Simulation summary

vdW-DF3-opt2 run on Sr2SI2 (#166) finished: C33 = 27.00 GPa, C44 = 8.31 GPa, ν (Hill average) = 0.259
SOGGA run on In2SnS (indium tin sulfide) (#122), +1.5% biaxial strain in the (001) plane finished: lowest zone-center optical phonon frequency (negative if imaginary) = 35.16 cm^-1
r²SCAN run on intermetallic AgAuGa4 (#123) finished: cell length a = 4.300 angstrom, ρ = 8.452 g cm⁻³, avg. NN distance rNN = 2.646 angstrom, mean nearest-neighbour (NN) distance of gold for a coordination number of 8 = 2.643 angstrom
r²SCAN run on wolframite-type NbScO4 (#13), -1% uniaxial strain along [001] finished: lowest zone-center optical phonon frequency (negative if imaginary) = 141.4 cm^-1, average ε∞ = 4.975, orientationally averaged refractive index in the long-wavelength limit = 2.231
SG4 run on PbAl2S4 (lead aluminum sulfide) (#97) finished: C13 = 23.56 GPa, C33 = 129.6 GPa, C44 = 26.84 GPa, ν (Hill average) = 0.259, vL (polycrystal) = 4.325 km s⁻¹, polycrystalline transverse sound velocity = 2.466 km s⁻¹
r²SCAN run on Ge5Si2C (#35), at 12 GPa finished: longest C–X distance (X = first-shell neighbor) = 2.046 angstrom, relative volume change = -9.705 %
r²SCAN+D3(BJ) run on Hf3SSe4Te (#156) finished: cell length a = 3.761 angstrom, length of lattice vector c = 18.80 angstrom, ρ = 7.290 g cm⁻³, avg. NN distance rNN = 2.662 angstrom, shortest Te–neighbor distance in the first coordination shell = 2.868 angstrom, longest Te–X distance (X = first-shell neighbor) = 2.868 angstrom
Hartree-Fock run on Sb2O3 (#159) finished: volume per atom = 21.7 Å^3/atom; vs lab value: Sb2O3 (Fd-3m): volume = 17.34 Å³/atom (diffraction)
HSE run on Heusler Fe2MnSi, -0.8% biaxial strain in the (110) plane finished: density of states N(E) averaged over approximately EF ± 0.2 eV = 0.346 states/eV per atom, spin polarization P close to the Fermi level = -27.35 %, largest atomic spin magnetic moment = 3.807 Bohr magnetons
r²SCAN run on MgScGaS4 (magnesium scandium gallium sulfide) (#74) (remark: without LO-TO splitting) finished: ω_max(Γ) = 388 cm^-1
GAM run on CuCs5O2Te (#123) (remark: without LO-TO splitting) finished: ω_max(Γ) = 543 cm^-1
rVV10 run on BiSbTe2I2 (#6) finished: lowest zone-center optical phonon frequency (negative if imaginary) = 44.83 cm^-1
GGA-PBEsol run on Ga4InAlP2Sb4 (#8) finished: estimated Vickers hardness (empirical correlation) = 4.464 GPa, vL (polycrystal) = 4.348 km s⁻¹, polycrystalline transverse sound velocity = 2.425 km s⁻¹, θD^el = 269.0 K
PET-OMat-S (machine-learned potential) run on intermetallic NbW2Mo9 (#71), +0.75% biaxial strain in the (010) plane finished: strain energy = 2.252 meV per atom, ⟨σ∥⟩ (tension positive) = 2.963 GPa
PBEsol+DMFT run on Mn2CoGe (manganese cobalt germanide) (#216), +4.5% shear strain between [110] and [001] finished: highest long-lived on-site d-electron moment in the paramagnetic (PM) phase = 3.324 Bohr magnetons, max. d-shell μ_inst = 3.527 Bohr magnetons
GGA-PBEsol run on K2WO4 (Fd-3m) finished: lowest zone-center optical phonon frequency (negative if imaginary) = 64.47 cm^-1, average ε∞ = 2.774, isotropic average of the lattice thermal conductivity tensor at room temperature = 1.336 W m⁻¹ K⁻¹, mean phonon thermal conductivity κph at room temperature, excluding phonon-isotope scattering = 1.339 W m⁻¹ K⁻¹, orientationally averaged refractive index in the long-wavelength limit = 1.665, birefringence Δn (ne − no) = 0.000
HSE run on VTiGe2Si2 (#5), on the lattice of TiNbGe2Si2 finished: calculated bandgap = 0.00 eV
GGA-PBEsol run on rhombohedral Al4C3 (R-3m) finished: volume per atom = 11.5 Å^3/atom; vs lab value: volume = 11.42 Å³/atom (diffraction)
GGA-PBEsol run on L12 Co3Ti, +1.5% biaxial strain in the (001) plane finished: magnetization M = 0.64 μ_B/atom
HSE run on AuNaRb3ICl2 (#6) finished: lowest zone-center optical phonon frequency (negative if imaginary) = 26.31 cm^-1
HSE run on Zn4Ra2AsP3 (#38) finished: calculated min. direct gap = 1.081 eV
HSE run on MgCdS2 (magnesium cadmium sulfide) (#156), -1% uniaxial strain along [1-100] finished: calculated bandgap = 2.84 eV
HSE run on Ga2Ta4CN (#164) (remark: doubtful: the k-mesh, or the interpolation on it, may be too coarse) finished: density of states N(E) averaged over approximately EF ± 0.2 eV = 0.228 states/eV per atom
r²SCAN50 run on BaLa2O4 (barium lanthanum oxide) (#227) finished: calculated min. direct gap = 7.757 eV
GGA-PBEsol run on PbCd4Se5 (Imm2), +3.6% shear strain between [100] and [010] finished: lowest zone-center optical phonon frequency (negative if imaginary) = 16.75 cm^-1
HSE run on Cd5S3Te2 (#119), -0.75% uniaxial strain along [001] finished: cell length a = 4.386 angstrom, length of lattice vector c = 30.20 angstrom, ρ = 5.220 g cm⁻³, avg. NN distance rNN = 2.644 angstrom, shortest S–neighbor distance in the first coordination shell = 2.572 angstrom, longest S–X distance (X = first-shell neighbor) = 2.585 angstrom
SevenNet-0 (machine-learned potential) run on intermetallic NiAg4Cu2 (#139) finished: volume per atom = 16.5 Å^3/atom
GGA-PBEsol run on CuCdScS3 (copper cadmium scandium sulfide) (#8) finished: volume per atom = 21.6 Å^3/atom
GFN1-xTB (tight binding) run on InGa6P7 (indium gallium phosphide) (#44), +2.4% biaxial strain in the (001) plane finished: strain energy = 8.237 meV per atom, ⟨σ∥⟩ (tension positive) = 2.350 GPa
GGA-PBEsol run on RbAgF6 (rubidium silver fluoride) (#166), at 1.5 GPa finished: static dielectric constant = 4.8
LDA run on Ga2CO (#115) finished: maximum phonon frequency at Γ (simulation cell) = 766.8 cm^-1
r²SCAN run on TaCu3S2Te2 (#35), at 2 GPa finished: lowest zone-center optical phonon frequency (negative if imaginary) = 68.38 cm^-1, average ε∞ = 7.666, orientationally averaged refractive index in the long-wavelength limit = 2.769